Simulation summary

GGA-PBEsol run on Ti2InC MAX phase finished: formation energy = -0.8 eV atom⁻¹
DFT-LDA run on Ta2NbCN2 in Cm (remark: doubtful: it includes the strain energy of another functional's geometry) finished: formation energy = -1.3 eV atom⁻¹
HSE run on monoclinic NbIr in No. 11 (remark: doubtful: it includes the strain energy of another functional's geometry) finished: formation energy = -0.7 eV atom⁻¹
optB88-vdW run on tetragonal CaPtGeSi2 in No. 107 finished: formation energy = -0.6 eV atom⁻¹
optB88-vdW run on orthorhombic Ta3N5 finished: formation energy = -1.4 eV atom⁻¹; vs experiment: formation enthalpy = -849.8 kJ/mol (powder, high-temperature oxide melt drop solution calorimetry)
r2SCAN+D4 run on monoclinic AgInGa4Te3SSe4 in No. 8 finished: formation energy = -0.5 eV atom⁻¹
SG4 run on tetragonal Sc2CuGa in No. 123 finished: formation energy = -0.5 eV atom⁻¹
r2SCAN-L run on trigonal Zr3SSe3Te2 in No. 156 (remark: doubtful: it includes the strain energy of another functional's geometry) finished: formation energy = -1.4 eV atom⁻¹